Computed values

Q: What does OFR2 give for tantalum phosphide (I4_1md)?
A: The volume is 15.6 Å³ per atom.

Q: What does WC give for RbLiBr2 (Immm) (under 3 GPa)?
A: The volume is 27.0 Å³ per atom.
Experimentally, RbLiBr2 (Cmcm) at ambient pressure has a volume of 31.56 Å³/atom (diffraction).

Q: What does r²SCAN+D3(BJ) give for CaC2N2Se2 (C2/c) (+3.6% axial strain in the [010] direction)?
A: The volume is 18.6 Å³ per atom.

Q: What does PET-OMAD-S (machine-learned potential) give for Hf2NbGe (P4/mmm)?
A: The volume is 18.6 Å³ per atom.